When Ca$_{2}$AuAg [P4/mmm] is calculated with PBEsol, the intrinsic resistivity at 300 K is 11 μΩ·cm.
We ran r2SCAN+SOC on CdZn4S5 [R3m] and found that its hole effective mass (harmonic mean over directions) is 0.615 m0.
We ran PBEsol on K2AgAs [Cmcm] and found that its cell volume per atom is 29 Å^3/atom. Experiment gives K2AgAs (C2221) a volume of 29.86 Å³/atom (diffraction).
When CdHgZn$_{2}$Te$_{4}$ [I$\bar{4}$] is calculated with evGW0@PBEsol, the theoretical band gap is 1.2 eV.
When RbZn4P3 [R-3m] (on the lattice of KZn4P3) is calculated with HSE06, the theoretical band gap is 1.0 eV.
When Ta₂WCN₂ [Cm, monoclinic] is calculated with LDA, the density of states N(E) averaged over approximately E$_{F}$ ± 0.2 eV is 0.090 states/eV per atom.
We ran MS-PBEl on Al$_{3}$AsSb$_{2}$ [P3m1] and found that its formation energy is -0.3 eV atom⁻¹.
When Rb3Cl2Br [P-3m1] is calculated with r2SCAN0, the theoretical band gap is 6.6 eV.
When CdZnGeSe$_{4}$ [I$\bar{4}$] (-1.2% uniaxial strain along [100]) is calculated with DD-RSH-CAM, the theoretical direct band gap is 2.137 eV.
We ran r2SCAN+SOC on SrCaAu$_{2}$Zn [Imm2] (-1% uniaxial strain along [001]) and found that its density of states N(E) averaged over approximately E$_{F}$ ± 0.2 eV is 0.416 states/eV per atom, its strain energy is 0.581 meV/atom and its σ (uniaxial, tension positive) is -0.693 GPa.
We ran HSE06 on Ba$_{2}$GeO$_{4}$ [I4/mmm] (-1% uniaxial strain along [001]) and found that its average transverse strain is 0.269 %.
We ran HSE06 on Mg$_{2}$CdZnSe$_{4}$ [R3m] and found that its cell volume per atom is 26 Å^3/atom.